Simulation summary

1. bismuth(III) telluride, sheet, parallel-stacked bilayer, Te on top of Bi: HSE06@PBE electron affinity 4.13 eV
2. ordered Y2Al0.5In0.5N3 (Pmmn), 2/2 SL: SevenNet-l3i5 (machine-learned potential) volume 13.6 Å³ per atom
3. ordered K0.5Li0.5Ta0.5Nb0.5O3 (R3), 1/1 SL: GGA-PBEsol energy of formation -2.63 eV per atom
4. GeSb2S4, sheet, two monolayers stacked with a 180° twist, sulfur above antimony: PBE+SOC density of states within about 0.2 eV of the Fermi level 0.103 states/eV per atom
5. FePtPdNi (Pmmm): GGA-PBE volume 13.7 Å³ per atom
6. In2S3, sheet, two layers, turned 180°, S over In: HSEsol (remark: doubtful) ionization potential 7.41 eV
7. Fe2CoNi (P4/mmm): GGA-PBE net moment 1.83 μB per atom
8. Sb2SeTe2, sheet: PBE+D3 (remark: doubtful: it includes the strain energy of another functional's geometry) energy of formation -0.09 eV per atom
9. α-ThSi2-type LaSi2 (I41/amd): r²SCAN energy of formation -0.71 eV per atom [measured: formation enthalpy -0.633 eV/atom (298 K)]
10. ordered CsI0.5Br0.5 (Pmma), 2/2 SL: GGA-PBEsol hole mass (harmonic mean over directions) 0.934 m_e
11. WC-type NbN (P-6m2): WC volume 10.6 Å³ per atom [measured: volume 10.44 Å³/atom (diffraction)]
12. InGaAl4P2As4 (Pmm2), 1/1 SL: PET-OMAD-S (machine-learned potential) energy of formation -0.40 eV per atom
13. Ni2SnBi (P-3m1), 2/2 SL: r²SCAN density of states within about 0.4 eV of the Fermi level 0.519 states/eV per atom
14. ordered Mg0.25Cd0.25Zn0.5S (P3m1), 2/2 SL: GGA-PBE hole mass (harmonic mean over directions) 0.595 m_e
15. Ti2AlN MAX phase: PET-MAD-S 1.6 (machine-learned potential) energy of formation -1.31 eV per atom
16. cobalt (Fm-3m): r²SCAN net moment 1.86 μB per atom [measured: saturation moment per atom 1.7 μB (fcc, bulk phase value)]